Computed values

Pt1 S6 Ta1 V1, nanosheet | DFT-r2SCAN | theoretical energy band gap 0.00 eV
cubic perovskite PbSnO3 | GW (G0W0 from PBE) | theoretical energy band gap 2.64 eV; vs expt.: PbSnO3 (Fd-3m): band gap 2.8 eV (powder, UV-vis diffuse reflectance)